{"formula": "Ra2PdTeO6", "sg": "Fm-3m", "xc": "r2SCAN", "maximum local magnetic moment [μB]": 1.18, "magnetisation μ0M [T]": 0.00, "FM stabilisation energy against the most favourable competing order [meV per magnetic atom]": -161}
{"formula": "O10Ru3Sr2", "sg": "C2/m", "xc": "PBE", "maximum local magnetic moment [μB]": 0.56, "magnetisation μ0M [T]": 0.00, "FM stabilisation energy against the most favourable competing order [meV per magnetic atom]": -15}
{"formula": "KNiF4", "sg": "Pbam", "xc": "r2SCAN+rVV10", "remark": "the magnetic order is undecided", "maximum local magnetic moment [μB]": 0.90, "magnetisation μ0M [T]": 0.15, "FM stabilisation energy against the most favourable competing order [meV per magnetic atom]": 1}
{"formula": "AgEu2Se4Y", "sg": "Cmmm", "xc": "r2SCAN", "remark": "the magnetic order is undecided", "maximum local magnetic moment [μB]": 6.80, "magnetisation μ0M [T]": 0.76, "unsigned degree of spin polarisation at EF [%]": 98, "FM stabilisation energy against the most favourable competing order [meV per magnetic atom]": 0.0}
{"formula": "Cl3GaV", "sg": "Cmcm", "xc": "r2SCAN+U+rVV10", "maximum local magnetic moment [μB]": 2.42, "magnetisation μ0M [T]": 0.00, "FM stabilisation energy against the most favourable competing order [meV per magnetic atom]": -119}
{"formula": "GaSe4Ta4Te4", "sg": "F-43m", "xc": "PBE", "maximum local magnetic moment [μB]": 0.06, "magnetisation μ0M [T]": 0.02, "unsigned degree of spin polarisation at EF [%]": 26, "FM stabilisation energy against the most favourable competing order [meV per magnetic atom]": 0.0}
{"formula": "Fe8Sb", "sg": "R-3", "xc": "r2SCAN", "maximum local magnetic moment [μB]": 2.74, "magnetisation μ0M [T]": 2.14, "unsigned degree of spin polarisation at EF [%]": 35, "FM stabilisation energy against the most favourable competing order [meV per magnetic atom]": 253}
{"formula": "Al8Fe4Li", "sg": "I4/mmm", "xc": "r2SCAN", "maximum local magnetic moment [μB]": 2.01, "magnetisation μ0M [T]": 0.47, "unsigned degree of spin polarisation at EF [%]": 19, "FM stabilisation energy against the most favourable competing order [meV per magnetic atom]": 25}
{"formula": "manganese tungstate", "sg": "F-43m", "xc": "PBE", "maximum local magnetic moment [μB]": 3.83, "magnetisation μ0M [T]": 0.00, "FM stabilisation energy against the most favourable competing order [meV per magnetic atom]": -27.2, "lab value": "MnWO4 (P2/c): ordered moment 4.42 μB (for Mn)"}
{"formula": "Mg2O3V", "sg": "P-3m1", "xc": "HSE06", "maximum local magnetic moment [μB]": 2.17, "magnetisation μ0M [T]": 0.00, "FM stabilisation energy against the most favourable competing order [meV per magnetic atom]": -285}
{"formula": "niobium difluoride", "sg": "P42/mnm", "xc": "r2SCAN", "maximum local magnetic moment [μB]": 1.59, "magnetisation μ0M [T]": 0.78}
{"formula": "URuSi", "sg": "Pnma", "xc": "r2SCAN", "maximum local magnetic moment [μB]": 2.03, "magnetisation μ0M [T]": 0.00, "unsigned degree of spin polarisation at EF [%]": 0.0, "FM stabilisation energy against the most favourable competing order [meV per magnetic atom]": -7}
{"formula": "Cr2MnSe4", "sg": "Fd-3m", "xc": "r2SCAN+rVV10", "maximum local magnetic moment [μB]": 4.21, "magnetisation μ0M [T]": 0.86, "FM stabilisation energy against the most favourable competing order [meV per magnetic atom]": 35}
{"formula": "I4MoRb", "sg": "P21/m", "xc": "r2SCAN+rVV10", "maximum local magnetic moment [μB]": 2.14, "magnetisation μ0M [T]": 0.00, "FM stabilisation energy against the most favourable competing order [meV per magnetic atom]": -197}
{"formula": "CaCu5-type LaCo5", "sg": "P6/mmm", "xc": "r2SCAN", "maximum local magnetic moment [μB]": 1.87, "unsigned degree of spin polarisation at EF [%]": 65, "FM stabilisation energy against the most favourable competing order [meV per magnetic atom]": 124, "lab value": "ordered moment 1.76 μB (for Co, 293 K, time-of-flight neutron powder diffraction)"}
{"formula": "monoclinic europium orthoniobate", "xc": "HSE06", "maximum local magnetic moment [μB]": 5.91, "magnetisation μ0M [T]": 0.92, "FM stabilisation energy against the most favourable competing order [meV per magnetic atom]": 0.0}